formula, space group, case, observed, method, remark, result
magnesium aluminate, R3m, -2.4% uniaxial strain along [11-20], -, GW (G0W0@r2SCAN), -, calculated smallest direct gap 7.658 eV
BaHfNa2Se4, I-42m, -, -, r2SCAN, -, calculated smallest direct gap 2.821 eV
AuInS2, P4_2/m, +0.5% biaxial strain in the (001) plane, -, HSE06, -, calculated smallest direct gap 4.195 eV; hole mass (harmonic mean over directions) 1.463 m_e
HfMo4O16Zr, C2/m, -, -, HSE06, -, calculated smallest direct gap 4.274 eV
Al5N3O3, Pmm2, -, -, evGW0@r2SCAN, -, calculated smallest direct gap 6.380 eV
C4Ge3Si, P-6m2, -2% uniaxial strain along [11-20], -, GW (G0W0@r2SCAN), -, calculated smallest direct gap 2.236 eV
Br5Na3Rb2, C2/m, +1% uniaxial strain along [001], -, r2SCAN, -, calculated smallest direct gap 4.676 eV
C6H8Al2O4, P-1, +1% uniaxial strain along [001], -, r2SCAN+D3(BJ), -, calculated smallest direct gap 3.720 eV
HfO4Pt, Cmmm, started as Cmmm, -, HSE06+D3, -, calculated smallest direct gap 2.208 eV; energy relative to the I41md structure -20.50 meV/atom
HNbSSe, R3m, -, -, HSE06+D3, -, calculated smallest direct gap 2.714 eV; hole mass (harmonic mean over directions) 0.769 m_e
CdCl4K2, C2/m, -, -, r2SCAN, -, calculated smallest direct gap 4.505 eV
CdGeRb2Se4, I-4, +4.5% shear strain between [100] and [001], -, r2SCAN0, -, calculated smallest direct gap 3.369 eV
Ag2MgSe3SiTe, Cm, -, -, r2SCAN, -, calculated smallest direct gap 1.076 eV
InN3W, Pmc2_1, -, -, HSE06, -, calculated smallest direct gap 1.984 eV; median energy of the optical transitions 4.809 eV
C4H7N3Te2, P2_1/c, -, -, HSE06+D3, "doubtful: the cells may differ in a second way, such as a distortion that only some of them made, so their differences needn't come from the stated change", calculated smallest direct gap 1.389 eV; hole mass (harmonic mean over directions) 1.145 m_e
Pb2Zn4SSe5, P3m1, -, -, B3PW91, -, calculated smallest direct gap 1.955 eV
BaBiCuTe3, Cmcm, -, -, WC, -, calculated smallest direct gap 0.795 eV
coesite (silica), -, -1.6% biaxial strain in the (010) plane, "unstrained SiO2 (P42/mnm): optical gap = 8.75 eV (single crystal, 290 K, optical absorption threshold)", GW (G0W0@r2SCAN), -, calculated smallest direct gap 9.312 eV
CaPb2Se4Sr, Imma, -, -, LDA, -, calculated smallest direct gap 1.695 eV
CuMgRbTe2, I-4m2, -, -, HSE06, -, calculated smallest direct gap 2.608 eV
SrLiAs, P63/mmc, -, -, PBEsol, -, calculated smallest direct gap 1.220 eV
Br6Ca2KTl, R3, -, -, HSE06, -, calculated smallest direct gap 5.094 eV; median energy of the optical transitions 9.018 eV
MgSc4Se8Zn, F-43m, +1% biaxial strain in the (001) plane, -, HSE06, -, calculated smallest direct gap 1.456 eV
AgH4K3, Imm2, -, -, N12-SX, -, calculated smallest direct gap 2.953 eV